DFT results

compound  space group  case  method  result  expt.
SrPtAs  P6$_3$/mmc, #194  -2.4% uniaxial strain along [1-100]  r2SCAN  density of states within about 0.2 eV of the Fermi level 0.549 states/eV per atom; energy relative to the unstrained cell 4.400 meV/atom; uniaxial stress, positive in tension -2.614 GPa  -
vacancy-ordered double perovskite cesium chlorostannate  -  -  SCAN  volume 31.0 Å³/atom  volume = 30.97 Å³/atom (diffraction)
Cs$_2$CuAsBr$_6$  Fm$\bar{3}$m, #225  -  PBE  lowest optical phonon at the zone centre (negative if imaginary) -35.97 cm⁻¹  -
RuPtGeSi  P2$_1$, #4  -0.75% biaxial strain in the (010) plane  PBE  energy relative to the unstrained cell 1.204 meV/atom; mean in-plane stress, positive in tension -1.732 GPa  -
AlB$_3$N$_3$As  P3m1, #156  -  GFN1-xTB (tight binding)  density of states within about 0.2 eV of the Fermi level 0.058 states/eV per atom  -
WMo2ReS8  -  atomically thin sheet  RPBE  density of states within about 0.2 eV of the Fermi level 0.369 states/eV per atom  -
Sn$_3$S$_4$Se$_2$  -  sheet  GLLB-SC  hole mass (harmonic mean over directions) 0.440 m_e  -
ordered Mo$_{0.5}$W$_{0.5}$  P4/mmm, #123  -  PBEsol  density 14.66 g/cm³; mean distance to the nearest neighbour 2.641 Å; lattice constant a 2.641 Å; lattice constant c 4.543 Å; mean distance from the Mo site to its 12 nearest neighbours 2.841 Å  -